r²SCAN+rVV10 predicts that the etch step (*Si)3SiBr + Br2(g) → (*Si)2SiBr2 + *SiBr (Br2 breaking the Si-Si back bond) on Si(111) with a single hydrogen atom chemisorbed on each first-layer silicon atom (simulation cell of 1.15 nm²) (remark: this method missed its lab check on barriers; a lower path may exist) has an energy barrier from the adsorbed reactants to the transition state of 1.37 eV, a transition-state energy minus the sum of the isolated reactant energies of 1.08 eV, a back-reaction barrier from an intermediate of 0.28 eV and an overall energy barrier (largest rise from any state to a later one) of 1.37 eV. ωB97M-V without VV10//ωB97X-D3(BJ) gives gaseous Hf(EtCp)(NMe2)3 (name: tris(dimethylamido)(ethylcyclopentadienyl)hafnium) an electric dipole moment of 0.72 D. PBE0-D3(BJ) predicts that the gas-phase reaction HfCl3(NHiPr) → HfCl3(NH2) + propene has a magnitude of the imaginary vibrational frequency at the first-order saddle point of 1493 cm^-1, a transition-state C-H bond length (bond being broken) of 1.246 Å, a transition-state N-C bond length (bond being broken) of 2.364 Å and an interatomic distance between nitrogen and hydrogen in the transition state, for the bond that forms of 1.586 Å. transition-state theory on PBE0-D3(BJ) predicts that the gas-phase reaction MoO2I2 + SiH4 → MoO2HI + SiH3I (remark: not checked against measurements) has a log10 of the effective first-order rate constant in s⁻¹ for 100 Pa of coreactant at 200 °C of -8.2, a log10 of the effective first-order rate constant in s⁻¹ for 100 Pa of coreactant at 300 °C of -6.3 and a log10 of the effective first-order rate constant in s⁻¹ for 100 Pa of coreactant at 400 °C of -4.9. In experiments on NbCl4 (C2/m), the volume is 24.57 Å³/atom (diffraction). rev-vdW-DF2 predicts that monoclinic NbCl$_4$ [C2/m] has a mean atomic volume of 24.7 Å³ per atom. r²SCAN + harmonic transition-state theory predicts that interstitial boron diffusion in tetragonal TiAl [P4/mmm] (slowest diffusion direction, parallel to the (001) plane) (remark: not checked against measurements; run without spin, though r2SCAN would give the crystal moments) has a base-10 logarithm of the diffusivity D (m²/s) at 100 °C of -35.6, a base-10 logarithm of the diffusivity D (m²/s) at 400 °C of -22.2, a base-10 logarithm of the diffusivity D (m²/s) at 800 °C of -15.9, a diffusion E$_a$ (local Arrhenius slope, 400 °C) of 2.24 eV and a log₁₀[D₀/(m² s⁻¹)] at 400 °C of -5.4. r2SCAN predicts that interstitial H near the interface of SiO2 on Si(001) under 1.5% biaxial compression (5.7 Å into the amorphous SiO2 from interface 1, bonded to 1 O at charge +1, bonded to 1 Si at charge -1) (remark: one site in one model; shallow levels aren't counted) has an energetically favored charge state with E$_F$ at the VBM of silicon of 1 e and an equilibrium defect charge for the Fermi level at E$_C$ of Si of -1 e. r²SCAN+rVV10 gives a 180° domain wall on the (100) plane of Pca2_1 Hf$_{0.5}$Zr$_{0.5}$O$_2$ (with the tetragonal pattern kept and the polar layers shifted by half a cell, cations ordered in planes that alternate along a) (remark: not checked against measurements) a computed energy gap (of a single domain, on the supercell's k-mesh) of 4.61 eV, a computed energy gap (with the walls, on the supercell's k-mesh) of 4.56 eV, a VBM shift relative to a single domain of 0.00 eV and a CBO relative to a single domain of -0.04 eV. LDA predicts that polar orthorhombic (Pca21) ZrO2 with Gd on 3.12% of the cation sites and F on 1.56% of the anion sites (stress-free, one quasi-random Zr31GdO63F cell) (remark: not checked against measurements) has a lattice constant a of 5.222 Å, a b-axis length of 5.028 Å and a cell parameter c of 5.045 Å. PBEsol gives 2-atom Ag nucleus on Ag(111) (homoepitaxy) (lowest-energy structure found, unreacted with the surface) (remark: the same calculation in r2SCAN+rVV10 missed its lab check) an energy gain per atom on clustering of isolated adatoms (positive if clustering is favourable) of 0.08 eV, an E_(N−1) + E$_1$ − E$_N$ (adsorbed clusters and isolated adatom) of 0.16 eV, an energy per atom relative to the bulk metal of 0.67 eV and a cohesive energy per atom of the adsorbed cluster, including its bonding to the surface, vs. free atoms (positive = bound) of 2.42 eV. scalar-relativistic LDA predicts that an isolated pair of neutral Se and Rh atoms (lowest electronic state found, head-on collision, by centre-of-mass energy) (remark: not checked against measurements) has a distance of closest approach at 1000 eV of 0.635 Å and a distance of closest approach at 3000 eV of 0.4586 Å. HSE06 (partly with r²SCAN force constants) + T-matrix and Boltzmann transport predicts that a Sr$_{\mathrm{Mg}}$ center in periclase (MgO) (charge q = 0, n$_{def}$ = 1×10²⁰ cm⁻³) (remark: the same calculation in r2SCAN missed its lab check) has a phonon thermal conductivity at 200 K of 57.8 W/(m·K), a phonon thermal conductivity at 400 K of 30.6 W/(m·K) and a phonon thermal conductivity at 600 K of 20.4 W/(m·K). PBEsol gives a 5-atom Au cluster on W(110) (lowest form found, unreacted with the surface) (remark: the same calculation in r2SCAN+rVV10 missed its lab check; a larger cell may hold a lower, longer shape) an E_(N−1) + E$_1$ − E$_N$ (adsorbed clusters and isolated adatom) of 0.20 eV. harmonic transition-state theory on rev-vdW-DF2 gives the reaction Al(acac)(CH3)* → Al(CH3)* + acac* on Co(0001) (acac: acetylacetonate) (remark: this method missed its lab check on barriers) a log10 of the forward rate constant in s⁻¹ at 200 °C of 3.0, a log10 of the forward rate constant in s⁻¹ at 300 °C of 4.8, a log10 of the forward rate constant in s⁻¹ at 400 °C of 6.1 and a log10 of the reverse reaction rate per site in s⁻¹ at unit coverages and 300 °C of 10.8. transition-state theory with Eckart tunneling on ωB97M-V//ωB97X-D3(BJ) predicts that the gas-phase ligand exchange Pt(MeCp)(CH3)3 + AlI3 → Pt(MeCp)(CH3)2I + Al(CH3)I2 (remark: not checked against measurements) has a log10 P$_{rxn}$ (per collision, T = 100 °C, high-pressure limit) of -13.8, a log10 P$_{rxn}$ (per collision, T = 200 °C, high-pressure limit) of -12.4, a log10 P$_{rxn}$ (per collision, T = 300 °C, high-pressure limit) of -11.5 and a log10 P$_{rxn}$ (per collision, T = 400 °C, high-pressure limit) of -10.8. r²SCAN+rVV10 predicts that α-cristobalite SiO$_2$(101) with 4.9 Q3 silanols per nm² before adsorption, after taking up 0.6 HF per nm² (surface area of 1.63 nm² per cell) has a slab VBM vs. vacuum of -8.17 eV and a slab E$_C$ relative to the vacuum level of -1.69 eV.